Computed values

We ran DFT-r2SCAN on rhombohedral KNa3FeH6 (space group R-3m) and found that its volume is 14.2 Å³ per atom.

When orthorhombic SrRh2Al10 (space group Cmcm) is calculated with DFT-r2SCAN, the volume is 16.5 Å³ per atom.

We ran DFT-r2SCAN on CaNiIn (space group C2/m) and found that its volume is 21.9 Å³ per atom.

We ran r²SCAN+U+rVV10 on Rb3K3CrI8 (space group C2/m) and found that its volume is 46.7 Å³ per atom.

When K2CeTe3O12 (space group R-3m) is calculated with DFT-r2SCAN, the volume is 16.2 Å³ per atom.

We ran r²SCAN+rVV10 on monoclinic K2Li2PaSe4 (space group C2/m) and found that its volume is 26.2 Å³ per atom.

We ran DFT-r2SCAN on Hf3Mo2Ag (space group P4/mmm) and found that its volume is 18.7 Å³ per atom.

When monoclinic Y2PtAg (space group P21/m) is calculated with DFT-r2SCAN, the volume is 23.2 Å³ per atom.

When orthorhombic V3MoFe2 (space group Cmmm) is calculated with DFT-r2SCAN, the volume is 13.2 Å³ per atom.

We ran r²SCAN+rVV10 on Cs6Br5Cl (space group C2/m) and found that its volume is 46.1 Å³ per atom.

When tetragonal Ba2PdAu3Ga4 (space group P-4m2) is calculated with DFT-r2SCAN, the volume is 22.4 Å³ per atom.

When cubic K2NiH6 (space group Fm-3m) is calculated with DFT-r2SCAN, the volume is 13.8 Å³ per atom.

When CaYPd (space group I4mm) is calculated with DFT-r2SCAN, the volume is 27.3 Å³ per atom.

When monoclinic Sc4V2Al3C3 (space group C2/c) is calculated with DFT-r2SCAN, the volume is 15.1 Å³ per atom.

We ran r²SCAN+rVV10 on monoclinic CsBeTiTe3 (space group P21/m) and found that its volume is 31.8 Å³ per atom.

We ran r²SCAN+rVV10 on rhombohedral Ag6ThBr12 (space group R-3) and found that its volume is 28.8 Å³ per atom.

When cubic Mg3Co2Si (space group Fd-3m) is calculated with DFT-r2SCAN, the volume is 14.9 Å³ per atom.

When cubic MnRh2Te4 (space group Fd-3m) is calculated with r²SCAN+rVV10, the volume is 25.1 Å³ per atom.

In experiments on C8H8Cu2N8 (P21/c), the volume is 11.31 Å³/atom (203 K, diffraction). We ran r²SCAN+rVV10 on C8H8Cu2N8 (space group P21/c) and found that its volume is 10.8 Å³ per atom.

When rhombohedral BaCu2Zn (space group R-3m) is calculated with DFT-r2SCAN, the volume is 22.3 Å³ per atom.

We ran DFT-r2SCAN on SrLaCu10 (space group Pmmm) and found that its volume is 15.6 Å³ per atom.

We ran DFT-r2SCAN on L12 AgAu3 (space group Pm-3m) and found that its volume is 17.4 Å³ per atom.

We ran DFT-r2SCAN on monoclinic KPt2Pb2 (space group C2/m) and found that its volume is 27.0 Å³ per atom.

We ran DFT-r2SCAN on monoclinic Li3CeU2Se6 (space group C2/m) and found that its volume is 24.9 Å³ per atom.